Simulation summary

According to DFT (PBE), strontium metaplumbate (SrPbO3) in #62 has a ρ_calc of 7.42 g/cc, an energy above the convex hull of competing phases of -38 meV/atom and an atomization energy per atom of 4.49 eV per atom. When SrPbO3 (Pnma) is measured, the density is 7.79 g/cm³ (orthorhombic distorted perovskite). At the DFT (r2SCAN) level, Li2NbReAl2 in P4/nmm shows a calculated E_gap of 0.00 eV. According to r2SCAN+rVV10, Li3WO3F3 in Cm has a formation energy from the elements of -2.81 eV per atom. At the DFT (r2SCAN) level, YAu2Ge2 in #139 shows a mean atomic volume of 19.8 Å³/atom. At the r2SCAN+rVV10 level, caustic potash (KOH) in #160 shows a net magnetization of 0.00 μB per atom. At the hybrid DFT (HSE06) level, MgHAsO4 in #13 shows a calculated Eg (direct) of 5.32 eV. At the r2SCAN+rVV10 level, SbO2F in Pnma shows a mean atomic volume of 12.2 Å³/atom. According to DFT (r2SCAN), AlP in I-43d has a ρ_calc of 2.43 g/cc, an energy above the convex hull of competing phases of 248 meV/atom and an atomization energy per atom of 3.99 eV per atom. In the lab, AlP (F-43m) shows a cohesive energy of 4.26 eV per atom (bulk 3D crystal). In the lab, AlP (cubic, F-43m) shows a density of 2.4 g/cm³ (300 K). According to DFT (PBE), half-Heusler NbCoSb in F-43m has a calculated E_gap of 0.00 eV. According to r2SCAN+U, cotunnite-type uranium(IV) oxide has a net magnetization of 0.00 μB per atom. At the hybrid DFT (HSE06) level, actinium trifluoride (AcF3) in #194 shows a calculated E_gap of 9.10 eV. According to DFT (r2SCAN), Hf9Os3AlSi in #194 has a ρ_calc of 13.88 g/cc, an energy above the convex hull of competing phases of 71 meV/atom, an atomization energy per atom of 6.92 eV per atom and a N(EF) of 0.76 per eV per atom. At the DFT (r2SCAN) level, Ir3B2 in #194 shows a calculated E_gap of 0.00 eV. At the r2SCAN+rVV10 level, Cu2SnTe3 in #44 shows a formation energy from the elements of -0.15 eV per atom. Measurements on Cu2SnTe3 (phase not stated) find a formation enthalpy of -118.7 kJ/mol (298 K, EMF). According to G0W0 from r2SCAN, LaTm3S6 in #11 (remark: 4f levels left out) has a min. Eg^dir (G0W0, r2SCAN start) of 2.31 eV and a difference between the direct and fundamental band gaps (G0W0 from r2SCAN) of 0.00 eV. At the G0W0 from r2SCAN level, rock-salt CaO in Fm-3m shows a calculated minimum direct band gap (G0W0+SOC) of 6.90 eV and a calculated ΔEg (direct minus fundamental, SOC-corrected G0W0) of 0.45 eV. According to DFT (r2SCAN), Na2CoO3 in Cmcm has a ρ_calc of 3.56 g/cc, an energy above the convex hull of competing phases of 52 meV/atom and an atomization energy per atom of 3.99 eV per atom. According to r2SCAN+rVV10, Cs3CuO3 in C2/m has a formation energy from the elements of -1.21 eV per atom. According to DFT (r2SCAN), Ta2RhIrSn2 in #122 has a ρ_calc of 12.61 g/cc, an energy above the convex hull of competing phases of -1 meV/atom and an atomization energy per atom of 6.41 eV per atom. According to DFT (r2SCAN), Li4NiFe3O8 in #8 has a largest atom-resolved magnetic moment of 3.53 μ_B, a spontaneous magnetization of 0.00 T and an energy change from FM to the most stable non-FM ordering of -353 meV per magnetic atom. At the DFT (r2SCAN) level, ReSi in P213 shows a net magnetization of 0.00 μB per atom. At the DFT (r2SCAN) level, Ca2PbSnO6 in #146 (treated as non-magnetic) shows a mean atomic volume of 13.9 Å³/atom. At the DFT (r2SCAN) level, KHgCd in #46 shows a mean atomic volume of 31.1 Å³/atom. At the vdW-DF3-opt2 level, AgAuIr2O4 in R-3m shows a formation energy from the elements of -0.43 eV per atom. According to r2SCAN+rVV10, MgCd(BF4)F3 in #147 has a B0 of 38 GPa. According to r2SCAN+rVV10, ZrNbTe in #129 has a ρ_calc of 7.39 g/cc, an atomization energy per atom of 5.68 eV per atom and a N(EF) of 0.863 per eV per atom. According to hybrid DFT (HSE06), BaCd2V2O8 in #147 has a calculated E_gap of 5.21 eV. At the DFT (r2SCAN) level, K2NaAgF6 in #225 shows a ρ_calc of 3.50 g/cc, an energy above the convex hull of competing phases of -15 meV/atom and an atomization energy per atom of 3.44 eV per atom. At the DFT (PBE) level, alpha-germanium monotelluride in #160 shows a mean atomic volume of 28.2 Å³/atom. In experiments on GeTe (Fm-3m), the volume is 27.16 Å³/atom (diffraction). At the DFT (r2SCAN) level, Mn2TaSn in Fm-3m shows a formation energy from the elements of -0.05 eV per atom. According to DFT (r2SCAN), Sr2PCl in #12 has a mean atomic volume of 29.8 Å³/atom. At the r2SCAN0 level, rubidium hexafluorozirconate (Rb2ZrF6) in #225 shows a mean atomic volume of 19.0 Å³/atom. As measured, Rb2ZrF6 (P-3m1) has a volume of 17.60 Å³/atom (diffraction).